Task: estimate the HSE result for monoclinic Pb₄MgTeS₃Se in Cm, no. 8.
Answer: density 7.067 g/cm³, mean distance to the nearest neighbour 2.831 Å, lattice constant a 14.11 Å, lattice constant b 4.203 Å, lattice constant c 10.52 Å and β of the conventional cell 119.4 °

Task: estimate the LDA result for triclinic ZnPSe₂S in P1̄, no. 2.
Answer: formation energy -0.4 eV per atom

Q: What does rVV10 give for Ba2SrLu4O9 in R3 (remark: doubtful: it includes the strain energy of another functional's geometry)?
A: The energy of mixing from Ba3Lu4O9 and Sr3Lu4O9 in the R3 structure is -10.37 meV/atom.

Task: estimate the rVV10 result for Ar in Pm-3n (at 6 GPa).
Answer: volume 25 Å³ per atom

Q: What does HSE give for Sr2CrWO6 in I4/m?
A: The formation energy is -2.6 eV per atom.

Task: estimate the vdW-DF2 result for BaRaCaSeO6 in F-43m.
Answer: electron effective mass 0.46 electron masses

Q: What does GGA-PBEsol give for hexagonal ZrHf₅O₆ in P6̄, no. 174?
A: The volume is 12 Å³ per atom.

Q: What does r²SCAN give for orthorhombic ordered Sn₀.₇₅Si₀.₂₅O₂ in Cmmm, no. 65 (remark: without LO-TO splitting)?
A: The highest zone-center phonon is 814 cm⁻¹.

Task: estimate the HSE result for cubic GaCoMn₂ in F4̄3m, no. 216 (+2.4% biaxial strain in the (111) plane).
Answer: magnetic moment 2.6 μB per atom
When unstrained GaCoMn2 (F-43m) is measured, the saturation moment per atom is 0.525 μB (5 K, magnetometry).

Task: estimate the GGA-PBEsol result for orthorhombic CuPtPSe₂ in Cmc2₁, no. 36 (on the lattice of PtCuPS2).
Answer: calculated band gap 0.0 eV

Q: What does OFR2 give for Ca2PtPd in Fm-3m?
A: The formation energy is -0.7 eV per atom.

Q: What does r²SCAN give for orthorhombic Mo₄CoNb in Cmmm, no. 65?
A: The volume is 15 Å³ per atom.

Q: What does GGA-PBEsol give for InAlBAs3 in Cm?
A: The volume is 21 Å³ per atom.

Task: estimate the r2SCAN+rVV10 result for L12 Pd₃V.
Answer: density of states within about 0.2 eV of the Fermi level 0.859 states/eV per atom, mean Fermi velocity 2.916 10⁵ m/s, spin polarisation near the Fermi level 63.62 % and largest spin moment on one atom 1.652 μB

Q: What does r²SCAN give for monoclinic Pb₄SnSeTe₄ in C2/m, no. 12 (+2% uniaxial strain along [001])?
A: The energy relative to the unstrained cell is 1.760 meV/atom and the uniaxial stress, positive in tension is 0.866 GPa.

Q: What does vdW-DF3-opt1 give for trigonal AlYMgGe₂ in P3m1, no. 156?
A: The volume is 21 Å³ per atom.

Task: estimate the WC result for L12 AgPt₃ (+0.8% biaxial strain in the (001) plane).
Answer: mean Fermi velocity 4.177 10⁵ m/s

Task: estimate the evGW@r2SCAN result for beta-gallium selenide in P6₃/mmc, no. 194 (at 1 GPa).
Answer: calculated band gap 2.1 eV
As measured, GaSe (P63/mmc) at ambient pressure has a band gap of 2.0 eV.

Task: estimate the MACE-MPA-0 (machine-learned potential) result for tetragonal Ag₄TiMg₃ in P4/mmm, no. 123.
Answer: elastic constant C44 43.22 GPa, Poisson's ratio (Hill average) 0.319, longitudinal speed of sound in a polycrystal 3.961 km/s, transverse speed of sound in a polycrystal 2.043 km/s and elastic Debye temperature 257.6 K

Q: What does HISS give for monoclinic W₃NiB₄ in Cm, no. 8 (+1.8% shear strain between [100] and [010])?
A: The density of states within about 0.2 eV of the Fermi level is 0.220 states/eV per atom, the energy relative to the unstrained cell is 2.352 meV/atom and the shear stress is 4.223 GPa.

Task: estimate the r²SCAN result for ScZrRuCu in F-43m.
Answer: density of states within about 0.2 eV of the Fermi level 0.587 states/eV per atom, Drude plasma energy (mean over directions) 4.591 eV and resistivity times mean free path, ρλ (mean over directions) 11.66 10⁻¹⁶ Ω m²

Q: What does GGA-PBEsol give for TaNbMo3 in R3m?
A: The resistivity times mean free path, ρλ (in the basal plane) is 7.928 10⁻¹⁶ Ω m², the resistivity times mean free path, ρλ (along c) is 9.478 10⁻¹⁶ Ω m², the Poisson's ratio (Hill average) is 0.320, the longitudinal speed of sound in a polycrystal is 5.737 km/s, the transverse speed of sound in a polycrystal is 2.954 km/s and the elastic Debye temperature is 389.7 K.

Task: estimate the GGA-PBEsol result for orthorhombic Al₂GaIn₃As₆ in Pmm2, no. 25.
Answer: volume 25 Å³ per atom

Task: estimate the GGA-PBEsol result for hexagonal magnesium boron nitride in P6₃/mmc, no. 194 (-0.8% biaxial strain in the (10-10) plane).
Answer: volume 12 Å³ per atom
Measurements on unstrained Mg3BN3 (P63/mmc) find a volume of 12.46 Å³/atom (diffraction).